DFT results

| Compound | Symmetry | System | Functional | Remark | Result | expt. |
|---|---|---|---|---|---|---|
| CdAuSn | #194 | - | MACE-MPA-0 (machine-learned potential) | doubtful: the cell is unstable against strain in DFT | elastic constant C11 15.17 GPa; elastic constant C12 94.73 GPa; elastic constant C13 48.04 GPa; elastic constant C33 79.04 GPa; elastic constant C44 -0.95 GPa | - |
| fluorite-type niobium dihydride | #225 | - | PET-OMAD-S (machine-learned potential) | - | elastic constant C11 184.6 GPa; elastic constant C12 193.2 GPa; elastic constant C44 26.24 GPa; maximum zone-centre vibrational frequency of the computational cell 1283 1/cm | - |
| TiWRuAl | #216 | - | DFT-PBEsol | doubtful: the cell is unstable against strain in DFT | elastic constant C11 188.1 GPa; elastic constant C12 221.3 GPa; elastic constant C44 62.15 GPa | - |
| AgCuIn3 | P3m1 | - | SevenNet-l3i5 (machine-learned potential) | - | elastic constant C11 60.10 GPa; elastic constant C12 60.97 GPa; elastic constant C13 48.54 GPa; elastic constant C33 73.04 GPa; elastic constant C44 5.44 GPa | - |
| NbRuAgAl | #119 | - | PET-OMat-S (machine-learned potential) | - | elastic constant C11 171.1 GPa; elastic constant C12 220.0 GPa; elastic constant C13 126.0 GPa; elastic constant C33 192.6 GPa; elastic constant C44 42.47 GPa | - |
| LiIn2Ge | #225 | - | PET-MAD-S 1.6 (machine-learned potential) | - | elastic constant C11 32.94 GPa; elastic constant C12 49.44 GPa; elastic constant C44 10.40 GPa | - |
| TaWNb2 | #216 | - | SevenNet-l3i5 (machine-learned potential) | - | elastic constant C11 268.9 GPa; elastic constant C12 182.1 GPa; elastic constant C44 -3.73 GPa | - |
| NaN3 (sodium azide) | #166 | - | PET-OMAD-S (machine-learned potential) | - | elastic constant C11 30.86 GPa; elastic constant C12 11.50 GPa; elastic constant C13 20.51 GPa; elastic constant C33 88.31 GPa; elastic constant C44 -3.72 GPa | - |
| BeAl2C2 | P-3m1 | - | PET-OMat-S (machine-learned potential) | doubtful: the cell is unstable against strain in DFT | elastic constant C11 316.0 GPa; elastic constant C12 160.1 GPa; elastic constant C13 77.70 GPa; elastic constant C33 202.7 GPa; elastic constant C44 40.86 GPa | - |
| NbMoRhAl | P4mm | - | DFT-PBEsol | doubtful: the cell is unstable against strain in DFT | elastic constant C11 245.2 GPa; elastic constant C12 212.7 GPa; elastic constant C13 162.6 GPa; elastic constant C33 317.1 GPa; elastic constant C44 -97.69 GPa | - |
| TiWPtCu | P4mm | - | DFT-PBEsol | doubtful: the cell is unstable against strain in DFT | elastic constant C11 209.1 GPa; elastic constant C12 268.8 GPa; elastic constant C13 182.1 GPa; elastic constant C33 327.9 GPa; elastic constant C44 98.23 GPa | - |
| zinc-blende gallium antimonide | - | - | DFT-PBEsol | - | elastic constant C11 78.59 GPa; elastic constant C12 36.28 GPa | C11 88.5 GPa (cubic, 298 K), C12 40.3 GPa (at 298 K, from ultrasonic wave velocities) |
| TiWGe | R3m | - | MACE-MPA-0 (machine-learned potential) | doubtful: it relaxed to a cell whose proportions differ from the given one's by over 8% | elastic constant C11 -119.2 GPa; elastic constant C12 371.7 GPa; elastic constant C13 107.0 GPa; elastic constant C33 301.9 GPa; elastic constant C44 -155.7 GPa | - |
| HfSiC2 | #160 | ε_[0001] = -2%, uniaxial | DFT-PBEsol | - | elastic constant C11 287.3 GPa; elastic constant C12 103.1 GPa; elastic constant C13 115.0 GPa; elastic constant C33 378.8 GPa; elastic constant C44 -7.75 GPa | - |
| WNi | #221 | - | DFT-r2SCAN | doubtful: the cell is unstable against strain in DFT | elastic constant C11 149.0 GPa; elastic constant C12 346.8 GPa; elastic constant C44 73.92 GPa | - |
| TiGe3 | #139 | - | PET-OMat-S (machine-learned potential) | doubtful: the cell is unstable against strain in DFT | elastic constant C11 110.2 GPa; elastic constant C12 116.7 GPa; elastic constant C13 43.06 GPa; elastic constant C33 135.4 GPa; elastic constant C44 -11.52 GPa | - |
| body-centered cubic vanadium | - | at 12 GPa | PET-OMAD-S (machine-learned potential) | - | elastic constant C11 266.7 GPa; elastic constant C12 170.6 GPa; elastic constant C44 -7.30 GPa | V (Im-3m) at ambient pressure: C12 120 GPa (298 K, ultrasonic pulse superposition); V (bcc, Im-3m) at ambient pressure: C44 42.6 GPa (298 K); V (cubic, Im-3m) at ambient pressure: C11 228 GPa (single crystal, 293 K) |
| TiTaSi2 | #123 | - | MACE-MPA-0 (machine-learned potential) | doubtful: the cell is unstable against strain in DFT | elastic constant C11 258.4 GPa; elastic constant C12 72.72 GPa; elastic constant C13 155.2 GPa; elastic constant C33 253.6 GPa; elastic constant C44 60.15 GPa | - |
| W7Ta | P-4m2 | - | GFN1-xTB (tight binding) | - | elastic constant C11 702.9 GPa; elastic constant C12 100.2 GPa; elastic constant C13 100.1 GPa; elastic constant C33 731.5 GPa; elastic constant C44 0.15 GPa | - |
| rutile hafnium oxide | - | - | PET-OMAD-S (machine-learned potential) | - | elastic constant C11 184.0 GPa; elastic constant C12 264.1 GPa; elastic constant C13 147.6 GPa; elastic constant C33 462.8 GPa; elastic constant C44 99.80 GPa; maximum zone-centre vibrational frequency of the computational cell 772.3 1/cm | - |
| CsCl-type MgAg | - | - | EAM (force field) | - | elastic constant C11 72.96 GPa; elastic constant C12 76.47 GPa; elastic constant C44 50.64 GPa | C11 85.35 GPa (beta', single crystal, 200 K), C12 56 GPa (B2, single crystal, 298 K), C44 48 GPa (B2, single crystal, 298 K) |
| LiN3 (lithium azide) | #166 | - | DFT-PBEsol | doubtful: the cell is unstable against strain in DFT | elastic constant C11 58.38 GPa; elastic constant C12 19.07 GPa; elastic constant C13 17.54 GPa; elastic constant C33 166.1 GPa; elastic constant C44 -15.34 GPa | - |
| RbSe2 | #139 | - | DFT-PBEsol | doubtful: the cell is unstable against strain in DFT | elastic constant C11 20.96 GPa; elastic constant C12 21.45 GPa; elastic constant C13 2.54 GPa; elastic constant C33 41.22 GPa; elastic constant C44 -25.25 GPa | - |
| NiGa2 | #164 | - | MACE-MPA-0 (machine-learned potential) | doubtful: the cell is unstable against strain in DFT | elastic constant C11 80.63 GPa; elastic constant C12 81.95 GPa; elastic constant C13 61.42 GPa; elastic constant C33 177.2 GPa; elastic constant C44 -4.31 GPa | - |
| Au3Pb | #221 | - | PET-OMAD-S (machine-learned potential) | - | elastic constant C11 100.3 GPa; elastic constant C12 106.3 GPa; elastic constant C44 -7.45 GPa | - |
| InB2N2P | #156 | - | MACE-MPA-0 (machine-learned potential) | - | elastic constant C11 -111.6 GPa; elastic constant C12 483.1 GPa; elastic constant C13 63.93 GPa; elastic constant C33 304.8 GPa; elastic constant C44 30.33 GPa | - |
| TaRhW2 | #123 | - | DFT-r2SCAN | doubtful: the cell is unstable against strain in DFT | elastic constant C11 276.0 GPa; elastic constant C12 382.1 GPa; elastic constant C13 205.9 GPa; elastic constant C33 342.2 GPa; elastic constant C44 92.89 GPa | - |
| face-centered cubic palladium | - | - | GFN1-xTB (tight binding) | - | elastic constant C11 149.6 GPa; elastic constant C12 151.3 GPa; elastic constant C44 17.18 GPa | C11 234.1 GPa (fcc, 0 K), C12 176 GPa (cubic, single crystal), C44 72 GPa (single crystal) |
| B2 PdCu | Pm-3m | - | DFT (LDA) | - | elastic constant C11 237.9 GPa; elastic constant C12 195.2 GPa; elastic constant C44 121.3 GPa; Poisson's ratio νH in the Hill approximation 0.366 | - |
| TaSiB2 | R-3m | - | PET-MAD-S 1.6 (machine-learned potential) | doubtful: the cell is unstable against strain in DFT | elastic constant C11 325.0 GPa; elastic constant C12 118.7 GPa; elastic constant C13 144.9 GPa; elastic constant C33 286.7 GPa; elastic constant C44 -51.56 GPa | - |
| Ba2LaTaO6 | #148 | - | DFT-PBEsol | doubtful: the cell is unstable against strain in DFT | elastic constant C11 167.6 GPa; elastic constant C12 156.4 GPa; elastic constant C13 92.60 GPa; elastic constant C33 176.6 GPa; elastic constant C44 -16.84 GPa | - |
| Li2CGe | #194 | - | MACE-MPA-0 (machine-learned potential) | - | elastic constant C11 60.26 GPa; elastic constant C12 66.98 GPa; elastic constant C13 -5.12 GPa; elastic constant C33 120.0 GPa; elastic constant C44 18.75 GPa | - |